Within HSEsol, the (11-20) surface of CsKPtCl3Br3 [R3m] (3.7 Å film) is found to have a calculated band gap of 3.19 eV.

Within DFT (r2SCAN), the (100) surface of TiWGe2Si2 [C2] (6.2 Å film) (remark: doubtful: it includes the strain energy of another functional's geometry) is found to have a surface energy of 1.69 J/m².

Within DFT (r2SCAN), a 2D form of ordered InTe0.5Se0.25S0.25 [Cm] (2 monolayers) (remark: doubtful) is found to have an electron affinity of 4.20 eV.

A Na atom occupying a Li lattice site (Na_Li) (site 4 of 5) in Li5PCl2 [P2/m] (sublattice concentration 1/20) was studied in DFT (LDA), where its calculated widest gap near the Fermi level equals 1.477 eV and its calculated gap between filled and empty levels equals 1.477 eV.

Within PBE+rVV10L, a film with its surfaces parallel to the (001) planes of Mg2ZnO3 (around 9 Å thick, {110} surface in the parent cubic setting, substitutional Cd on the outermost Mg sites) is found to have an electron affinity of 4.36 eV.

Within DFT-PBEsol, the (001) surface of rock-salt ScN [Fm-3m] (8.9 Å film) is found to have a surface energy of 1.35 J/m².

The (001) surface plane of FeSi-type RuGe (film 7.3 angstroms in thickness) was studied in DFT-PBE, where its surface energy equals 1.63 J/m².

Within HSE06@PBE, the (110) surface plane of ferroelectric sodium nitrite (film 15.2 angstroms in thickness) is found to have a calculated smallest direct gap of 4.416 eV. Experimentally, bulk NaNO2 (Imm2) has an optical gap of 3.22 eV (77 K, optical absorption onset).

A neutral O-site vacancy (V_O) (next to 1 Hf and 1 Ti) in ordered PbHf0.5Ti0.5O3 [Pmm2] (40 atoms/cell) was studied in hybrid DFT (HSE06), where its calculated widest gap near the Fermi level equals 1.670 eV and its calculated gap between filled and empty levels equals 1.604 eV.

Within DFT-PBE, ordered Cd0.5Zn0.5Se [R3m] is found to have a calculated smallest direct gap of 0.739 eV. Experiment gives Cd0.5Zn0.5Se (alloy, F-43m) a band gap of 2.1 eV (experimental value quoted from Adachi's 2009 compilation).

Within DFT (r2SCAN), ordered Cs0.5Rb0.5KSe3 [Cm] is found to have a hole mass (harmonic mean over directions) of 1.517 m_e.

The (010) surface plane of TiMoP2 [Imm2] (film 4.9 angstroms in thickness) was studied in DFT (r2SCAN) (remark: doubtful: the average over energy may be far from the value at the Fermi level itself, and can even change the other way), where its density of states within about 0.2 eV of the Fermi level equals 0.663 states/eV per atom.

Within DFT-PBE, the (111) surface of Cu3Ni [Pm-3m] (6.1 Å film) is found to have a work function of 4.96 eV.

Within DFT (r2SCAN), Hf3SiO8 [Immm] is found to have a mean electron effective mass of 0.88 electron masses.

Within r²SCAN+D4, a neutral O vacancy (site 1 of 3) in orthorhombic Ba2SiO4 [Pnma] (28-atom cell) is found to have a calculated widest gap near the Fermi level of 2.609 eV and a calculated gap between filled and empty levels of 2.609 eV.

Within DFT-PBE, the (100) surface plane of ordered NaCl0.2Br0.8 [I4/mmm] (film 8.4 angstroms in thickness) is found to have an electron affinity of 2.37 eV.

MgBi2O6 [P42/mnm] was studied in DFT-PBEsol, where its bulk modulus equals 134 GPa.

Within DFT-PBEsol, the (010) surface plane of Nb3CN2 [Immm] (film 6.6 angstroms in thickness) (remark: doubtful: it includes the strain energy of another functional's geometry) is found to have a surface energy of 1.60 J/m².

Within r²SCAN+D3(BJ), a neutral Te-on-Ti antisite defect (Te_Ti) in MoTiSe2Te2 [P3m1] (24 atoms per supercell, pure elements as reference) is found to have a formation energy of 4.16 eV.

Within vdW-DF-cx, the (001) surface plane of TaNb2C3 [Immm] (film 4.8 angstroms in thickness) is found to have a work function of 4.14 eV.

Within vdW-DF-cx, Al2AsP [P-4m2] is found to have a volume of 22.1 Å³ per atom.

The (100) surface plane of WPtNi [Imm2] (film 5.4 angstroms in thickness) was studied in DFT-PBEsol, where its work function equals 5.00 eV.

A Na atom occupying a Mg lattice site (Na_Mg) (site 2 of 2) in Mg2AlNbO6 [R3] (sublattice concentration 1/8) was studied in DFT-PBE, where its calculated widest gap near the Fermi level equals 3.691 eV and its calculated gap between filled and empty levels equals 0.000 eV.

Cs2Pb2Br5Cl [I4/mmm] was studied in MACE-MPA-0+D3(BJ) (machine-learned potential), where its formation energy equals -1.58 eV per atom.

The (11-20) surface of Li2TaNbO6 [R-3] (7.8 Å film) was studied in SevenNet-0 (machine-learned potential), where its surface energy equals 0.97 J/m².

TaW3Mo [Fmm2] was studied in DFT-PBEsol, where its elastic Debye temperature equals 363.7 K.

Within DFT (r2SCAN), a neutral Cd vacancy (next to 2 S and 2 Te) in Cd2Zn4S3Te3 [Cm] (36-atom cell) is found to have a calculated widest gap near the Fermi level of 1.086 eV and a calculated gap between filled and empty levels of 1.086 eV.

Within DFT (r2SCAN), a Cu atom occupying a Zn lattice site (Cu_Zn) (site 1 of 3) in ordered Cd0.25Zn0.75O [Pm] (sublattice concentration 1/12) is found to have a lattice constant a of 5.333 Å, a lattice constant b of 3.308 Å, a lattice constant c of 5.848 Å, a mean distance from the doped site to its 4 nearest neighbours of 1.999 Å and a change in volume per atom of -0.166 %.

Within DFT-PBEsol, Zr2GeSiO8 [Pm] is found to have a volume of 10.7 Å³ per atom.

Mg substituting for Fe in calcite-type FeBO3 [R-3c] (1 in 8) was studied in DFT (LDA), where its net spin moment of the cell equals 4 μB and its largest spin moment on one atom equals 4.017 μB.

Ag3Cu3In2 [Pmm2] was studied in WC (remark: doubtful: it includes the strain energy of another functional's geometry), where its formation energy equals 0.04 eV per atom.

The (10-10) surface plane of Zr2CN [R-3m] (film 5.7 angstroms in thickness) was studied in DFT-PBEsol, where its work function equals 3.77 eV.